Calculated properties

Calculations on ordered GeS0.5Se0.5 (Pmn21) ((010) in-plane biaxial strain of +1.6%) with GW (G0W0 from PBE) yield a calculated band gap of 1.46 eV. Measurements on unstrained GeS0.5Se0.5 (alloy, Pnma) find a band gap of 1.38 eV (polarised absorption and photoreflectance). Calculations on Pb2ZrTiO6 (P4mm) with PBE (remark: doubtful) yield an average electron effective mass of 1.05 m0. Calculations on CoNiAl2 (Cmmm) ((001) in-plane biaxial strain of +0.5%) with PBEsol yield a near-Fermi-level density of states (DOS, window half-width ≈ 0.2 eV) of 0.612 states/eV per atom, a strain energy per atom of 0.323 meV/atom and an average in-plane stress (tensile positive) of 1.143 GPa. Calculations on Ge3C (Pmn21) with PBE yield a near-Fermi-level density of states (DOS, window half-width ≈ 0.2 eV) of 0.077 states/eV per atom, an arithmetic mean of the Voigt and Reuss shear moduli of 68.70 GPa, a Young's modulus E in the Hill approximation of 163.7 GPa, a ν (Hill average) of 0.191, a Vickers hardness HV from an empirical formula of 10.37 GPa and an isotropic aggregate VP of 5.779 km s⁻¹. With GFN1-xTB (tight binding), we obtain for γ-copper monoiodide (external pressure of 8 GPa) a volume of 26.5 A^3/atom. Experimentally, CuI (F-43m) at ambient pressure has a volume of 27.74 Å³/atom (diffraction). With PBEsol, we obtain for ordered AlP0.5As0.25Sb0.25 (Pmm2) a cell length a of 4.022 Å, a length of lattice vector b of 8.055 Å, a lattice constant c of 5.691 Å, a D_calc of 3.301 g cm⁻³ and an average nearest-neighbor distance of 2.434 Å. With PET-OMat-S (machine-learned potential), we obtain for BaPbZrSnO6 (P4mm) (at 5 GPa) a volume of 14.2 A^3/atom. Calculations on WN (P63/mmc) with r2SCAN yield a near-Fermi-level density of states (DOS, window half-width ≈ 0.2 eV) of 0.394 states/eV per atom and an average Fermi velocity of 8.171 10⁵ m/s. Calculations on InGaO3 (I4/mcm) with PBEsol yield a volume of 10.8 A^3/atom. In experiments on InGaO3 (P63/mmc), the volume is 11.42 Å³/atom (diffraction). With r2SCAN, we obtain for Rb3Sb2Cl9 (P321) an average electron effective mass of 0.93 m0. With PBE, we obtain for Ba2SnTiO6 (P4/mmm) ((110) in-plane biaxial strain of +0.5%) (remark: doubtful) a hole effective mass (harmonic mean over directions) of 1.299 m0. Calculations on PbSi4CGe4 (R3m) (external pressure of 2 GPa) with PBE+rVV10L yield a near-Fermi-level density of states (DOS, window half-width ≈ 0.2 eV) of 0.239 states/eV per atom.